Computed values

Within DFT (r2SCAN), Al2SrTe4 (#97) is found to have an atomic volume of 34 Å³ per atom.
a (100)-oriented AlSrSiN3 surface (#4) was studied in DFT (r2SCAN), where its surface energy γ equals 1.4 J m-2.
Within HSEsol, Lu3SbO7 (#63) is found to have an atomic volume of 12 Å³ per atom.
Within DFT (r2SCAN), Ga3Nb2Zr3 (#193) is found to have a total magnetic moment per atom of 0.0 Bohr magnetons per atom.
The (210) surface of Cu3PSe4 (Pmn21) was studied in DFT (r2SCAN), where its surface energy γ equals 0.3 J m-2.
Within DFT (r2SCAN), Cr3N (#20) is found to have a total magnetic moment per atom of 0.0 Bohr magnetons per atom.
Within DFT (r2SCAN), a (101)-oriented InLa2Sb surface (#63) is found to have a work function φ of 3.3 eV.
Within r²SCAN0, BaMg2(PO4)2 (P-3) is found to have a ΔEf of -3.0 eV/atom.
CoSbS (P213) was studied in r²SCAN+rVV10, where its shear modulus μ equals 96 GPa and its tensile modulus equals 229 GPa.
a (11-20)-oriented FeZnLuO4 surface (#160) was studied in r²SCAN+U, where its ionization energy equals 5.2 eV.
rock salt potassium chloride was studied in G0W0@r²SCAN, before the exciton, where its computed Eg (G0W0, no excitonic correction) equals 8.51 eV.
La36Mo5O66(SO6) (P-1) was studied in hybrid DFT (HSE06), where its computed band gap Eg equals 3.3 eV.
Ni5Fe4 (#139) was studied in DFT (r2SCAN), where its largest site-resolved magnetic moment equals 2.96 μ_B, its μ0M equals 1.73 T, its unsigned degree of spin polarisation at EF equals 56 % and its energy by which FM order is favored over the best competing order equals 17 meV per magnetic atom.
LaMnSi2 (Cmcm) was studied in DFT (r2SCAN), where its largest site-resolved magnetic moment equals 3.50 μ_B, its μ0M equals 0.00 T, its unsigned degree of spin polarisation at EF equals 0.00 % and its energy by which FM order is favored over the best competing order equals -81 meV per magnetic atom. As measured, it has an ordered moment of 2.07 μB (for Mn, 2 K, neutron powder diffraction) and a net moment of 0.45 μB/atom (extrapolated to infinite field, at 4.2 K, by magnetic measurements, on a polycrystal).
a (20-21)-oriented CoW surface (#194) (no spin) was studied in DFT (PBEsol), where its surface energy γ equals 3.6 J m-2.
a (001)-oriented Mn16Si15O48C surface (#1) was studied in r²SCAN+U, where its surface energy γ equals 1.0 J m-2.